In the lab, unstrained SiO2 (P212121) shows a volume of 15.57 Å³/atom (diffraction). With Vashishta (force field), we obtain for SiO2 [P212121] (+0.75% biaxial strain in the (100) plane) a V/N of 13.7 Å³ per atom.

Calculations on tetragonal Hf<sub>2</sub>SrBaO<sub>6</sub> [P4/mmm] with PET-OMAD-S+D3(BJ) (machine-learned potential) yield a V/N of 13.8 Å³ per atom.

Calculations on orthorhombic zirconium titanate [Cmmm] (uniaxial [001] strain of +1.5%) with rigid-ion Morse (force field) yield a V/N of 11.7 Å³ per atom.

With PET-OMat-S (machine-learned potential), we obtain for trigonal Hg<sub>2</sub>STe [P3m1] a V/N of 31.9 Å³ per atom.

With DFT-LDA, we obtain for tetragonal CuNaS [P4/nmm] a V/N of 15.6 Å³ per atom.

Calculations on trigonal W<sub>4</sub>S<sub>3</sub>Se<sub>5</sub> [P3m1] (P3m1 ordering, 25% unlike pairs) with PBE+D3(BJ) yield a V/N of 18.9 Å³ per atom.

Calculations on trigonal PtLi<sub>2</sub>C<sub>2</sub> [P-3m1] (uniaxial [11-20] strain of +0.5%) with SevenNet-0 (machine-learned potential) yield a V/N of 14.3 Å³ per atom.

Calculations on orthorhombic Ir<sub>3</sub>Co [Pmmm] with MACE-MPA-0 (machine-learned potential) yield a V/N of 13.7 Å³ per atom.